crystal, symmetry, experiment, theory, remark, result
cubic TiRuRhAl, F4̄3m, -, DFT-LDA, -, electronic density of states near the Fermi level (within about 0.2 eV) 0.069 states/eV per atom; VRH shear modulus G 133.0 GPa; E_Hill 337.2 GPa; stiffness matrix element C11 434.1 GPa; stiffness matrix element C12 145.5 GPa; stiffness matrix element C44 126.0 GPa
In2Te5, Cmc21, -, hybrid DFT (HSE06), -, "computed direct gap E_g,dir 1.495 eV"
triclinic ZnGaAlSe₃Te, P1, -, SevenNet-l3i5 (machine-learned potential), -, bulk modulus B 35 GPa
NaLiPb2S3, Cm, -, rVV10, doubtful, hole effective mass (harmonic mean over directions) 1.512 mₑ
trigonal PbP₂O₆F₂, P3̄, -, r²SCAN+D3(BJ), -, mean atomic volume 13.7 Å³ per atom
full-Heusler Co₂FeSi, -, -, HSEsol, -, electronic density of states near the Fermi level (within about 0.2 eV) 0.113 states/eV per atom; spin polarisation near the Fermi level 100 %; VRH shear modulus G 137.0 GPa; E_Hill 345.1 GPa; stiffness matrix element C11 371.5 GPa; stiffness matrix element C12 172.8 GPa
cubic hydrogen bromide, Fm3̄m, HBr (Cmc21): volume = 23.36 Å³/atom (diffraction), r²SCAN+D3(BJ), -, mean atomic volume 14.2 Å³ per atom
rhombohedral BaCaBiBr, R3̄m, -, WC, -, hole effective mass (harmonic mean over directions) 1.331 mₑ